Simulation summary

CaF2 [Fm-3m] | SevenNet-0+D3(BJ) (machine-learned potential) | mean atomic volume 13.7 Å3/atom [measured: volume 13.59 Å³/atom (298 K, diffraction)]